Computed values

Within r2SCAN-L, RhGe (Pnma) is found to have a lattice parameter a of 5.690 Å, a unit-cell parameter b of 3.351 Å and a c of 6.463 Å. In experiments on it, a = 5.704, b = 3.215, c = 6.504 Å (orthorhombic MnP-type, Pnma setting, single crystal X-ray diffraction, on the paper's own axes).
Within DFT-PBE, black orthorhombic CsPbI3 is found to have a lattice parameter a of 9.117 Å, a unit-cell parameter b of 12.649 Å and a c of 8.725 Å. Measurements on it find a = 8.864, b = 12.484, c = 8.578 Å (295 K, diffraction, on the paper's own axes).